DFT results

intermetallic TaNb2MoCo8 (P3m1), at 10 GPa by HSE (remark: doubtful) -> maximum spin magnetic moment on a single atom 2.144 μB
intermetallic MnCoNi2 (Pmmm), +0.75% biaxial strain in the (001) plane by MACE-MPA-0 (machine-learned potential) -> total energy per atom referenced to zero strain 1.538 meV atom⁻¹, half-trace of the in-plane stress tensor (compression negative) 2.861 GPa
intermetallic Sc3CoAg2 (P4/mmm), +0.75% biaxial strain in the (001) plane by MS0 -> density of electronic states g(E) within roughly 0.2 eV on either side of the Fermi level 0.599 states/eV per atom, spin polarization near E_F 12.63 %, maximum spin magnetic moment on a single atom 1.350 μB
Sr2CPNIBr (Pm), on the lattice of Ba2CPNIBr by DD-r²SCANH -> calculated band gap E_g 4.59 eV
Ti5WMn4 (P4/mmm), at 16 GPa by TASK -> density of electronic states g(E) within roughly 0.2 eV on either side of the Fermi level 0.938 states/eV per atom
wurtzite-derived Zn2PN3, -2.4% uniaxial strain along [100] by DD-r²SCANH -> calculated smallest direct gap 5.444 eV
lithium calcium silver chloride (LiCa2AgCl6) (R3), -1% biaxial strain in the (0001) plane by r²SCAN -> total energy per atom referenced to zero strain 0.783 meV atom⁻¹, half-trace of the in-plane stress tensor (compression negative) -0.458 GPa
Ca2MnN3 (P-1) by BEEF-vdW -> magnetization M 0.00 Bohr magnetons per atom
ScZnAlSn (Pmmm) by r²SCAN -> transverse elastic wave velocity in the polycrystal 2.825 km s⁻¹, elastic Debye temperature θ_D 352.8 K
B2 NiTi (Pm-3m), at 4 GPa by PET-MAD-S 1.6 (machine-learned potential) -> atomic volume 13.0 Å^3/atom; vs experimental value: NiTi (P21/m) at ambient pressure: volume = 13.69 Å³/atom (diffraction)
Cs6O2ClBr (Cmmm) by MACE-MPA-0 (machine-learned potential) (remark: without LO-TO splitting) -> highest optical phonon frequency at Γ 238 1/cm
YTeS (Cm) by GGA-PBEsol -> Voigt–Reuss–Hill shear modulus 22.96 GPa, Young's modulus (Voigt–Reuss–Hill average) 59.73 GPa, isotropic Poisson ratio (VRH) 0.301, longitudinal sound velocity v_l (polycrystalline) 4.015 km s⁻¹, transverse elastic wave velocity in the polycrystal 2.143 km s⁻¹
Rb2TlPO4 (Imm2) by GGA-PBEsol -> lowest ω_opt(Γ) (< 0 if imaginary) 25.93 1/cm, strong-absorption onset (α = 10 μm⁻¹) 3.977 eV, R at 589 nm 10.14 %, n at 589 nm 1.934, extinction coefficient at 589 nm 0.000, n at 193 nm 1.374
rubidium manganese iodide (Rb2MnI4) (I4/mmm) by DFT-LDA (remark: not the ground state) -> Voigt–Reuss–Hill shear modulus 5.51 GPa, Young's modulus (Voigt–Reuss–Hill average) 15.00 GPa, C11 32.24 GPa, C12 6.20 GPa, C13 12.42 GPa, C33 35.97 GPa
titanium vanadium carbide (Ti3VC4) (Cmmm) by HSE -> calculated band gap E_g 0.00 eV
ordered PbS0.75Te0.25 (C2/m) by GGA-PBEsol (remark: doubtful) -> electron effective mass 0.12 m_e
intermetallic Pd2AuIn (P4/mmm) by PET-OMat-S (machine-learned potential) -> bulk elastic modulus 136 GPa
MnCN2 (P-6m2) by GGA-PBEsol -> atomic volume 11.0 Å^3/atom
chromium telluride (Cr3Te4) (R-3) by GGA-PBEsol -> lowest ω_opt(Γ) (< 0 if imaginary) 70.01 1/cm
CuNi2Sn (P4/mmm) by GGA-PBEsol -> density of electronic states g(E) within roughly 0.2 eV on either side of the Fermi level 0.550 states/eV per atom, average band velocity magnitude at E_F 4.729 10⁵ m/s
PtPd3Ni4 (I4/mmm) by PET-OMat-S (machine-learned potential) -> C44 105.7 GPa, isotropic Poisson ratio (VRH) 0.331, longitudinal sound velocity v_l (polycrystalline) 4.867 km s⁻¹, transverse elastic wave velocity in the polycrystal 2.449 km s⁻¹, elastic Debye temperature θ_D 345.8 K
hafnium aluminum fluoride (HfAl2F8) (C2/m), +2% biaxial strain in the (010) plane by DD-PBE0 -> calculated smallest direct gap 5.885 eV
TiAu3 (Pm-3m) by mBEEF -> density of electronic states g(E) within roughly 0.2 eV on either side of the Fermi level 0.776 states/eV per atom, average band velocity magnitude at E_F 3.917 10⁵ m/s, spin polarization near E_F 39.36 %, maximum spin magnetic moment on a single atom 1.380 μB
MgSnTe2 (P4/nmm) by GGA-PBEsol -> atomic volume 28.7 Å^3/atom